DFT results

## CoIn3 (P4_2/mnm), -0.8% biaxial strain in the (100) plane
DFT (r2SCAN) results
atomic volume: 20.3 Å3/atom
expt.: unstrained CoIn3 (P42/mnm): volume 20.70 Å³/atom (diffraction)

## Zr2N2O (C2/m), +3% biaxial strain in the (100) plane
DFT (r2SCAN) results
a-axis length: 13.18 Å
lattice parameter b: 3.396 Å
c lattice constant: 8.485 Å
ρ_calc: 6.029 g/cm3
average nearest-neighbour interatomic distance: 2.148 Å
minimum first-shell coordination distance d_min of O: 2.184 Å

## Ti9O17 (P-1), -2% biaxial strain in the (010) plane
DFT (r2SCAN) results
atomic volume: 10.2 Å3/atom
expt.: unstrained Ti9O17 (P-1): volume 10.53 Å³/atom (diffraction)

## C2H6Mg (P2_1/c)
PET-MAD-S 1.6+D3(BJ) (machine-learned potential) results
atomic volume: 8.1 Å3/atom